Simulation summary

[r2SCAN+rVV10] Cd1 Cl6 K4 [R-3c, #167]: theoretical density = 2.61 g/cm^3, E_hull (compound itself excluded from the hull) = -7 meV per atom, atomization energy per atom = 3.25 eV atom⁻¹; vs measured: density = 2.655 g/cm³ (single crystal, 293 K, flotation)
[vdW-DF3-opt2] CaBi2Se4 [R-3m]: magnetic moment per atom = 0.00 μ_B/atom
[r²SCAN] Rb2LiGaF6 [Fm-3m]: elastic shear modulus = 21 GPa, tensile modulus = 56 GPa
[r2SCAN+rVV10] Al1 Sb1 (110) surface [F-43m, #216], against: CdTe: semilocal ionisation potential IP = E_vac − EV = 5.02 eV, depth of the conduction band minimum below the vacuum level in semilocal DFT = 3.63 eV; vs measured: ionisation energy = 5.22 eV (single crystal, (110) face, 2e+17 carriers per cm³, 300 K, p-type, photoemission threshold), electron affinity = 3.6 eV ((110) face, photoelectric threshold minus the band gap)
[r²SCAN] Al2 La3 Pd6 [Im-3m, #229] (remark: another defect is cheaper): minimum anti-site pair energy = 1.10 eV
[r2SCAN, from the Fermi surface] Al4 Co1 Cu3 [P4/mmm, #123]: average plasma frequency = 5.13 eV
[r²SCAN] Ge1 Hg2 P4 Si1 [I-4, #82]: theoretical density = 5.98 g/cm^3, E_hull (compound itself excluded from the hull) = 5 meV per atom, atomization energy per atom = 2.94 eV atom⁻¹
[r2SCAN+rVV10, against HSE06's band edges] Bi10 Ca2 O17 [P1, #1], P_i: donor energy level below the bottom of the conduction band = 0.88 eV, acceptor level position above Ev = 2.60 eV, trap depth of the deepest defect level, relative to the nearest band edge = 1.04 eV
[r2SCAN+rVV10] Hf2 S1 [P63/mmc, #194]: volume per atom = 19.2 Å³ per atom
[DD-r2SCANH with spin-orbit coupling] Ag1 In1 Mg2 Te4 [I-42m, #121]: bandgap difference (lowest direct − fundamental, DD-r2SCANH) = 0.00 eV
[r²SCAN] Sr2Co2O5 [Cc]: largest atomic magnetic moment = 2.69 Bohr magnetons, μ0M = 0.00 T, magnetic energy difference ΔE = E_other − EFM (lowest-energy other order) = -90 meV per magnetic atom; vs measured: SrCoO2.5 (Ima2): ordered moment = 3.12 μB (for Co, give or take 0.13, the larger of two, on the octahedral site, at 10 K, by neutron diffraction, on a powder)
[r²SCAN] Be1 Ga1 Ta1 [Imma, #74]: magnetic moment per atom = 0.00 μ_B/atom
[r²SCAN] Ba1 Ir1 O5 [P-1, #2]: calculated band gap = 0.18 eV
[r²SCAN] B6 Nb5 [Cmmm, #65], C at infinite dilution: enthalpy of solution of C substituting for B = 1.05 eV, enthalpy of solution of C substituting for B at the solubility limit = 1.48 eV, ΔV per C-for-B substitution = -2.0 Å^3
[HSE06] Cr1 Se3 Si1 [R-3, #148]: calculated min. direct gap = 2.37 eV
[r²SCAN] ordered Mg1.5Zn0.5Au3 (30-1) surface [P21/m, #11]: γ_surf = 0.91 J/m2
[r²SCAN] Zr3Ru4Ga [P4/mmm], dilute Cu solute: copper heat of solution = 0.65 eV, solution energy of Cu referenced to its chemical potential at saturation = 0.65 eV, change in supercell volume due to one Cu atom = 0.2 Å^3, enthalpy of solution at saturation relative to that from the pure element = 0.00 eV
[r²SCAN] C1 Ta1 V2 [P63/mmc, #194]: magnetic moment per atom = 0.00 μ_B/atom
[r2SCAN+rVV10] Pd4 Th3 (01-12) surface [R-3, #148]: γ_surf = 1.56 J/m2
[r²SCAN] Rh2 Sn1 Tb1 [I4/mmm, #139]: theoretical density = 11.10 g/cm^3, E_hull (compound itself excluded from the hull) = -1 meV per atom, N(EF) = 0.35 per eV per atom
[r²SCAN] C3 Nb2 Y2 [C2/m, #12]: elongation ratio of the Wulff shape = 1.1, equilibrium crystal shape (ECS) flatness = 1.044, area fraction of the dominant facet family in the Wulff shape = 59 %, surface energy weighted by Wulff facet area fractions = 1.64 J/m2, formation energy at a particle size of 5 nm = -0.352 eV atom⁻¹, sphericity of the equilibrium crystal shape = 0.86
[LDA] L12 ScGa3 [Pm-3m, #221]: ΔHf = -0.57 eV atom⁻¹
[HSE06] Ba1 Mg1 O2 [Pnma, #62]: calculated band gap = 4.43 eV
[r2SCAN+U] Cu8 Mn7 O16 Pd1 [P-1, #2] (remark: the magnetic order is undecided): largest atomic magnetic moment = 3.39 Bohr magnetons, μ0M = 0.09 T, magnetic energy difference ΔE = E_other − EFM (lowest-energy other order) = -25 meV per magnetic atom